DFT results

When GaLiSi2O6 (P21/c) is measured, the volume is 10.04 Å³/atom (150 K, diffraction). When orthorhombic GaLiSi₂O₆ (#21) is calculated with HSE06, the volume per atom is 13 Å^3/atom. We ran PBEsol on tetragonal AlGa₂In₂Sb₅ (#119) and found that its lowest zone-centre optic mode frequency (negative when imaginary) is 35.48 cm-1. We ran OFR2 on tetragonal Al₅Cu₄Ru (#83) and found that its formation energy is -0.3 eV/atom. We ran r2SCAN on cubic In₂CaS₄ (#227) and found that its εs is 12.